Calculations on a sheet of Hf2ZrSe4S2 with DFT (PBE) yield an electron affinity of 5.1 eV.
Calculations on the (1 1 1) facet of L12 AuAg3 (space group #221) (4.7 Å film) with DFT (PBEsol) yield a mean NN distance of 2.865 Å, a film thickness (nucleus to nucleus) of 2.398 Å and a smallest interatomic separation of 2.864 Å.
Calculations on carbon (space group #166) with DFT (LDA) (remark: doubtful: the cell's symmetry or starting geometry may have kept it from a lower structure) yield an average volume per atom of 9 Å³/atom. Measurements on C (Fd-3m) find a volume of 5.67 Å³/atom (313 K, diffraction).
With HSE06@PBE, we obtain for SiS2-type beryllium bromide a theoretical band gap Eg of 6.5 eV.
With vdW-DF-cx, we obtain for a neutral Hf interstitial in HfSn2S5Se (space group P3m1) (36-atom cell) (remark: doubtful) a total spin moment ms of the cell of 0.337 Bohr magnetons and a max. atomic spin moment ms of 0.051 Bohr magnetons.
Calculations on HfZrN2S (space group Cm) with DFT (PBEsol) yield an electron effective mass m* of 0.58 m_0.
With DFT (PBE), we obtain for the (100) surface of BaRhAgAs2 (space group I-4m2) (8.9 Å film) a mean NN distance of 2.655 Å, a film thickness (nucleus to nucleus) of 8.083 Å and a smallest interatomic separation of 2.432 Å.
Calculations on a neutral Hf vacancy in TiHfCN (space group P4/mmm) (under -1% of biaxial strain in the (001) plane (on the ordered crystal's own axes), 32-atom cell, from the pure elements) with DFT (PBE) (remark: doubtful: it includes the strain energy of another functional's geometry) yield an energy of formation of 4.6 eV.
Calculations on HfTiSi4 (space group #38) with r2SCAN+rVV10 yield a density of states within about 0.4 eV of the Fermi energy of 0.250 states/eV per atom.
Calculations on the (0 1 0) facet of TaVO5 (space group #11) (7.5 Å film) with HSEsol yield a theoretical minimum direct energy gap of 3.282 eV.
Calculations on a neutral Sc-on-Y antisite in YScIn2N4 (space group R-3m) (32-atom cell, from the pure elements) with DFT (PBE) yield an energy of formation of -0.2 eV.
With DFT (PBE), we obtain for a neutral vacancy on the Sb sublattice (V_Sb) (5-fold site) in SrCu2Sb2 (space group #129) (30-atom cell) a mean outward displacement of first-shell atoms from the defect site of -0.340 Å and a maximum change in position of a host atom of 0.465 Å.
With DFT (PBEsol), we obtain for the (0 0 1) facet of zirconium digermanide (space group #63) (5.7 Å film) (remark: doubtful) a density of states within about 0.2 eV of the Fermi energy of 0.519 states/eV per atom.
With DFT (PBEsol), we obtain for the (1 1 0) facet of CoAgAl2 (space group #123) (6.1 Å film) a vacuum work function of 4.8 eV.
With PET-MAD-S 1.6 (machine-learned potential), we obtain for face-centered cubic thorium an average volume per atom of 31 Å³/atom. Experiment gives it a volume of 32.86 Å³/atom (diffraction).
With DFT (PBEsol), we obtain for InGaNAs (space group #26) an avg. distance from Ga to its 2 NNs of 2.036 Å.
Calculations on SrCaSn2O6 (space group #225) with SevenNet-l3i5 (machine-learned potential) yield a Voigt–Reuss–Hill shear modulus of 86.73 GPa, a VRH-averaged elastic modulus E of 217.3 GPa, a max. Γ phonon freq. (computed cell) of 790.9 cm⁻¹, a Hill-averaged Poisson ratio of 0.253, a polycrystalline longitudinal sound velocity of 6.843 km s⁻¹ and a vt (polycrystal) of 3.935 km s⁻¹.
With MACE-MPA-0 (machine-learned potential), we obtain for a neutral O vacancy (site 3 of 3) in GeSi3O8 (space group C2/m) (36-atom cell, from the pure elements) an energy of formation of 5.8 eV.
Calculations on a (100)-oriented film of barium monosilicide (about 7 Å thick, with Sr for the outermost Ba) with r2SCAN+D4 yield a vacuum work function of 3.5 eV.
With PBE+D4, we obtain for a neutral Bi-on-Te antisite (site 3 of 6) in BiSb5Se3Te6 (space group P1) (30-atom cell) a theoretical energy of the lowest unoccupied state relative to the highest occupied state of 0.000 eV.
With DFT (PBEsol), we obtain for the (0 0 1) facet of CuTaS3 (space group #62) (11.7 Å film) an electron affinity of 5.2 eV.
With HSE03, we obtain for SnGeSeTe (space group R3m) a theoretical band gap Eg of 0.2 eV.
Calculations on an atomically thin sheet of BiTaS2Se2 (space group #8) (2 layers) with rSCAN (remark: doubtful) yield a vacuum work function of 5.9 eV.
Calculations on the (11-20) surface of SnGe3 (space group R3m) (4.2 Å film, hydrogen-capped) with DFT (PBE) yield an electron affinity of 3.4 eV.